Formula  Space group  Case  Theory  Remark  Result  expt.
Nb8Ni3Ru  C2/m  -  DFT-HSE06  -  volume per atom 16 A^3/atom  -
LaO6PtSb  P312  under biaxial strain of -2.4% in the (10-10) plane, other dimensions fixed  DFT-r2SCAN  -  strain-induced change in total energy 17.84 meV per atom; mean in-plane stress σ∥ (positive = tensile) -8.458 GPa  -
CoNiRu4Ta2  P4/mmm  -1% [001] uniaxial strain  DFT-r2SCAN  -  cell length a 3.831 Å; c-axis lattice parameter 7.457 Å; crystallographic density Dx 13.41 g cm⁻³; ⟨dNN⟩ 2.672 Å; smallest first-neighbour distance of cobalt 2.672 Å; first-shell Co bond distance (max.) 2.709 Å  -
C2F2O4Xe  C2/m  -  v2-sregTM  -  me* 2.35 mₑ  -
Ba3Mg4Zn2Sb6  P31m  -1.6% uniaxial strain along [11-20]  DFT-r2SCAN  -  calculated band gap 0.8 eV  -
Cs2AgBiCl6 double perovskite  Fm-3m  -2.25% biaxial strain in the (001) plane  SCAN+rVV10  -  calculated band gap 1.9 eV  unstrained Cs2AgBiCl6 (Fm-3m): band gap = 2.8 eV (indirect)
C22H12O4  P-1  -  DD-RSH-CAM  -  calculated Eg^dir 4.097 eV  -
BaFe4O7  P63/m  +2.25% [1-100] uniaxial strain  DFT-PBEsol  not the ground state; doubtful  strain-induced change in total energy 2.237 meV per atom; axial stress under uniaxial loading (tensile positive) 2.649 GPa  -
CdPbSe6Sn4  P2/m  pressure: 6 GPa  mBEEF  -  volume per atom 25 A^3/atom  -
Be6CdHgS8  F-43m  -  DFT-HSE06  -  volume per atom 17 A^3/atom  -
CoNi  Pmma  -  DFT-r2SCAN  -  volume per atom 11 A^3/atom  -
FeNbO6Pb2  Fm-3m  -  DFT-r2SCAN  not the ground state  volume per atom 13 A^3/atom  -
Cu3Se2  R32  biaxially strained by +3.6% in the (0001) plane  DFT-r2SCAN  -  calculated band gap 0.0 eV  -
B2 RuAl  Pm-3m  -  HISS  -  volume per atom 13 A^3/atom  volume = 13.39 Å³/atom (diffraction)
Bi8PdRh2Zn  I4/mmm  -  DFT-HSE06  -  E_form -0.2 eV atom⁻¹  -
CdHg3STe3  Amm2  biaxially strained by +2% in the (001) plane  optPBE-vdW  -  strain-induced change in total energy 2.225 meV per atom; mean in-plane stress σ∥ (positive = tensile) 0.522 GPa  -
Mg4Pb3SnSr4  Pm  -  DFT-r2SCAN  -  crystallographic density Dx 5.434 g cm⁻³; ⟨dNN⟩ 3.133 Å; cell length a 8.254 Å; b 4.904 Å; c-axis lattice parameter 8.968 Å; conventional unit-cell parameter β 90.13 °  -
CsF2I  R-3m  -  SCAN  -  me* 0.91 mₑ  -
rhodochrosite (MnCO3)  R-3c  -  DFT-HSE06  -  calculated band gap 5.3 eV  -
Au2Cl8CsK  C2  -  DFT-HSE06  -  volume per atom 32 A^3/atom  -
BiTe  Fm-3m  +1.5% biaxial strain in the (001) plane, other dimensions held  r2SCAN+D3(BJ)  -  D(E) averaged from about 0.2 eV below to about 0.2 eV above EF 0.783 states/eV per atom; ⟨vF⟩ 11.82 10⁵ m/s; strain-induced change in total energy 6.677 meV per atom; mean in-plane stress σ∥ (positive = tensile) 1.914 GPa  -
Cu5Ni7  P3m1  -  DFT-PBEsol  -  E_form 0.0 eV atom⁻¹  -
MgO6Sn5  P4mm  -  rev-vdW-DF2  -  harmonic mean of the directional hole effective masses 1.325 mₑ  -
Co2NbRu2Zr  Imm2  with the lattice vectors of TiNbRu2Co2  DFT-PBEsol  -  D(E) averaged from about 0.2 eV below to about 0.2 eV above EF 1.078 states/eV per atom  -
BiErZr  P4/nmm  -  PET-OMat-S (machine-learned potential)  without LO-TO splitting  highest Γ-point phonon frequency 198 cm⁻¹  -
Y3Co3Ge  Cmcm  -  DFT-PBEsol  -  lowest Γ-point phonon frequency excluding acoustic modes (imaginary reported as negative) 49.59 cm⁻¹  -
B5GaP6  P3m1  biaxially strained by -1.5% in the (10-10) plane  MS-B86bl  -  D(E) averaged from about 0.4 eV below to about 0.4 eV above EF 0.070 states/eV per atom  -
Pb2S5Zn3  R3m  pressure: 3 GPa  DFT-PBEsol  -  volume per atom 23 A^3/atom  -
FeRhZr4  I422  -  DFT-r2SCAN  -  volume per atom 19 A^3/atom  -
Co5IrTi6  Immm  +2% [010] uniaxial strain  PET-OMat-S (machine-learned potential)  -  strain-induced change in total energy 2.437 meV per atom; axial stress under uniaxial loading (tensile positive) 2.821 GPa  -
triclinic bismuth niobate  -  -  r2SCAN0  -  calculated Eg^dir 4.792 eV  band gap = 3.36 eV (powder, diffuse reflectance)
CuCoP2O7  C2  -  DFT-PBEsol  -  magnetic moment per atom 0.4 μB per atom  -